crystal; space group; case; expt.; method; remark; result
Pb2Zn3Te5; R3m; pressure: 3 GPa; -; DFT (LDA); -; orientationally averaged effective hole mass (harmonic average) 0.361 m₀
WIrNi4; F-43m; -1% biaxial strain in the (001) plane; -; DFT-r2SCAN; -; mean atomic volume 11.5 Å3/atom
CrIr2Ni9; P4/mmm; keeping the CrFe2Ni9 lattice; -; DFT (LDA); -; "electronic DOS in a window of about ±0.4 eV centered on the Fermi energy 1.598 states/eV per atom; near-EF spin polarization 11.99 %; largest atomic spin magnetic moment 1.767 μ_B"
Ti2IrSi2; P4/mbm; -; -; SevenNet-0 (machine-learned potential); without LO-TO splitting; maximum zone-center phonon frequency (no LO-TO splitting) 408 cm-1
rock-salt InSb; Fm-3m; -; InSb (zincblende, F-43m): highest zone-centre phonon = 179.6 cm⁻¹ (300 K, polarized micro-Raman); DFT (LDA); without LO-TO splitting; maximum zone-center phonon frequency (no LO-TO splitting) 112 cm-1
PdSe (palladium(II) selenide); P63/mmc; -; -; AM05; -; "electronic DOS in a window of about ±0.2 eV centered on the Fermi energy 0.495 states/eV per atom; mean carrier speed at the Fermi energy 4.502 10⁵ m/s"
Hf6Bi2P; P-62m; -; -; revTPSS; -; electronic DOS in a window of about ±0.2 eV centered on the Fermi energy 0.722 states/eV per atom
Pd5Zn3; Cmmm; -3% isotropic strain within the (010) plane; -; DFT-PBEsol; -; "electronic DOS in a window of about ±0.2 eV centered on the Fermi energy 0.351 states/eV per atom; elastic strain energy 20.62 meV/atom; average of the two in-plane principal stresses (tension taken as positive) -8.333 GPa"
ScInS2; P63/mmc; +1% biaxial strain in the (10-10) plane; -; r2SCAN+rVV10+SOC; -; mean atomic volume 22.4 Å3/atom
ScGe3BiTe6; R3m; at 2 GPa; -; rev-vdW-DF2; -; mean atomic volume 28.1 Å3/atom
Sr3MoO6; P21/c; -1% biaxial strain in the (100) plane; -; DFT-PBEsol; doubtful; orientationally averaged effective hole mass (harmonic average) 3.469 m₀
C2H4N2NiO4; P21/c; -; -; HISS; not the ground state; magnetic moment per atom 0.15 Bohr magnetons per atom
VSiC2; R3m; -; -; rSCAN; -; mean atomic volume 10.9 Å3/atom
MgFeIr2; Fm-3m; -; -; PET-OMat-S (machine-learned potential); -; formation enthalpy -0.17 eV per atom
BaScPd2Sb2; P-3m1; -; -; MS-PBEl; -; mean atomic volume 24.6 Å3/atom
RbZrBr3; P63/mmc; keeping the RbTiBr3 lattice; -; DFT-PBEsol; -; "mean distance to the closest neighbouring atom 2.902 Å; mean bond length between the Zr site and its 8 nearest neighbours 2.780 Å"
V2Ir; I4/mmm; -; -; DFT-r2SCAN; -; "theoretical density 12.14 g/cc; mean distance to the closest neighbouring atom 2.553 Å; cell length a 2.969 Å; lattice parameter c 9.122 Å; mean bond length between the Ir site and its 8 nearest neighbours 2.634 Å"
ordered Hf0.75Zr0.25Ru; C2/m; -; -; DFT-PBEsol; -; electronic DOS in a window of about ±0.4 eV centered on the Fermi energy 0.305 states/eV per atom
Cd2Hg3Te5; R3m; -; -; Stillinger-Weber (force field); -; "elastic stiffness coefficient c44 14.87 GPa; isotropic Poisson ratio (VRH) 0.328; polycrystalline P-wave velocity 2.993 km s⁻¹; S-wave velocity of the polycrystalline material 1.515 km s⁻¹; Debye temperature derived from elastic moduli 156.4 K"
Ru3RhCo6; P3m1; under uniaxial strain of +1.5% in the [1-100] direction; -; DFT-PBEsol; -; calculated E_gap 0.00 eV
Hf3Zr3PtSb2; P-62m; -; -; DFT-PBEsol; -; mean atomic volume 21.0 Å3/atom
Li3AsO4 (lithium arsenate); P-43n; -; -; PBE0-1/3; -; "calculated direct gap Eg,dir 7.639 eV; median optical transition energy 14.03 eV"
La4Ir3Cu; Pmm2; -; -; DFT-r2SCAN; -; formation enthalpy -0.68 eV per atom
PbGeTeO6; P-6c2; -; -; DFT-r2SCAN; -; "cell length a 5.096 Å; lattice parameter c 10.99 Å; theoretical density 6.763 g/cc; mean distance to the closest neighbouring atom 1.983 Å"
wurtzite zinc telluride; -; wurtzite starting geometry; -; DFT-PBEsol; -; ΔE relative to P63mc (form 1) 2.52 meV/atom
Nb4Mo2Co7; R3m; +3.6% isotropic strain within the (0001) plane; -; DFT-PBEsol; -; "electronic DOS in a window of about ±0.4 eV centered on the Fermi energy 1.264 states/eV per atom; near-EF spin polarization -8.69 %; largest atomic spin magnetic moment 1.321 μ_B; elastic strain energy 43.40 meV/atom; average of the two in-plane principal stresses (tension taken as positive) 14.43 GPa"
TiCr2Pt9; P4/mmm; -; -; DFT-PBEsol; -; mean atomic volume 14.6 Å3/atom
FeGaO3 (gallium ferrite); P63/mmc; -; FeGaO3 (orthorhombic Pc2_1n, Pna21): saturation moment per atom = 0.09 μB (ceramic, 5 K, vibrating sample magnetometry); DFT-r2SCAN; -; magnetic moment per atom 1.00 Bohr magnetons per atom
C6H4BCl3N2Se; C2/m; pressure: 3 GPa; -; HSE06+D3(BJ); -; effective mass of electrons 2.17 m₀
RuCu3Al8; C222; +1.2% isotropic strain within the (010) plane; -; DFT-r2SCAN; doubtful; elastic strain energy 1.977 meV/atom
Ag2SiS3; Cc; -; -; DFT-r2SCAN; -; calculated E_gap 1.82 eV
Hf5CrMn6; Immm; -; -; MACE-MPA-0 (machine-learned potential); -; "arithmetic mean of the Voigt and Reuss shear moduli 66.92 GPa; Hill Young's modulus EH 170.5 GPa; isotropic Poisson ratio (VRH) 0.274; polycrystalline P-wave velocity 4.285 km s⁻¹; S-wave velocity of the polycrystalline material 2.392 km s⁻¹; Debye temperature derived from elastic moduli 321.0 K"